Compound & Space group & Case & Theory & Highest spin magnetic moment among all atomic sites [μB] & lab value \\
\hline
NaLiCr2O4 & P-1 & - & r²SCAN & 2.404 & - \\
O3-type sodium chromium disulfide & - & - & PBE+U & 3.215 & ordered moment = 3 μB (O3-type layered, rhombohedral, for Cr, quoted experimental value) \\
cubic Mg$_{2}$Pr & Fd$\bar{3}$m & neutral antisite Mg on the Pr sublattice, calculated in a cell of 24 atoms & GGA-PBE & 2.448 & - \\
trigonal chromium(III) chloride & P3$_{2}$12 & 2D form, 1L & LDA & 2.935 & - \\